Simulation summary

CuPt₆Fe in P4/mmm, no. 123 by HSE06 (remark: doubtful) → mean atomic volume 15 Å3/atom
Ni₃PdB₂ in Fmm2, no. 42, -2% [100] uniaxial strain by PBEsol → average DOS within approximately ±0.2 eV of the Fermi level 0.599 states/eV per atom, elastic strain energy 3.125 meV/atom, uniaxial stress (+ tensile, − compressive) -5.121 GPa
TaGa₂SbO₈ in Cmmm, no. 65 by mBJ (remark: doubtful) → average electron effective mass 0.74 m0
IrNi₅Co in I4mm, no. 107 by PET-OMat-S (machine-learned potential) → elastic stiffness coefficient c44 140.2 GPa, ν (Hill average) 0.297, aggregate compressional wave velocity V_P 5.526 km s⁻¹, v_t (polycrystal) 2.968 km s⁻¹, θ_D from the mean sound velocity 437.6 K
Ru₆TiSi₅ in Cmmm, no. 65, +1% [010] uniaxial strain by r2SCAN → mean atomic volume 13 Å3/atom
NiW₃Ti₂ in C2, no. 5 by EAM (force field) (remark: doubtful) → softest optical mode frequency at q = 0 (negative if unstable) 68.92 cm⁻¹
Bi₂ScSeS₃Cl in Cm, no. 8, under biaxial strain of +1.5% in the (001) plane by GLLB-SC → computed smallest direct gap 3.339 eV
In₂Co₂Rh₄BC in I4/mmm, no. 139 by WC → computed band-gap energy 0.0 eV
C4H6N4O3S2 in P-1, at 2 GPa by rVV10 (remark: doubtful: the cell isn't fully relaxed) → mean atomic volume 10 Å3/atom; vs experiment: C4H6N4O3S2 (P-1) at ambient pressure: volume 10.81 Å³/atom (100 K, diffraction)
NbLi₂F₆ in P3̄1m, no. 162 by PET-OMAD-S (machine-learned potential) → arithmetic mean of the Voigt and Reuss shear moduli 31.64 GPa, Hill-averaged Young's modulus 80.59 GPa, elastic stiffness coefficient c11 93.72 GPa, elastic stiffness coefficient c12 32.64 GPa, elastic stiffness coefficient c13 46.22 GPa, elastic stiffness coefficient c33 98.45 GPa
C₁₀H₃₄N₄Na₂O₂₂P₄ in P1̄, no. 2 by HSE06+D3 (remark: doubtful: the cell isn't fully relaxed) → average electron effective mass 4.61 m0
Al₄PtRu₂ in R3̄m, no. 166 by MACE-MPA-0 (machine-learned potential) → formation energy per atom -0.7 eV per atom